{"formula": "Ba6 In8 Mg15", "sg": "Fm3̄m", "xc": "DFT (r2SCAN)", "mean atomic volume [Å³ per atom]": 30.8}
{"formula": "Ag2 Au1 Mg4", "sg": "R3̄m", "xc": "DFT (r2SCAN)", "mean atomic volume [Å³ per atom]": 19.6}
{"formula": "Au4 Ba8 Zn1", "sg": "C2/m", "xc": "DFT (r2SCAN)", "mean atomic volume [Å³ per atom]": 42.3}
{"formula": "Cd2 Hg1", "sg": "I4/mmm", "xc": "DFT (r2SCAN)", "mean atomic volume [Å³ per atom]": 22.8}
{"formula": "I1 Na1 O3", "sg": "P6₃", "xc": "DFT (r2SCAN)", "mean atomic volume [Å³ per atom]": 16.6, "observed": "I1 Na1 O3 (Pna21): volume 14.94 Å³/atom (diffraction)"}
{"formula": "Mg1 Mo1 N4 Zn2", "sg": "I4̄2m", "xc": "DFT (r2SCAN)", "mean atomic volume [Å³ per atom]": 12.3}
{"formula": "Hf1 K3 La3 Te8", "sg": "R3̄m", "xc": "r2SCAN+rVV10", "mean atomic volume [Å³ per atom]": 39.4}
{"formula": "Br3 I1 Tl1", "sg": "P1̄", "xc": "r2SCAN+rVV10", "mean atomic volume [Å³ per atom]": 33.7}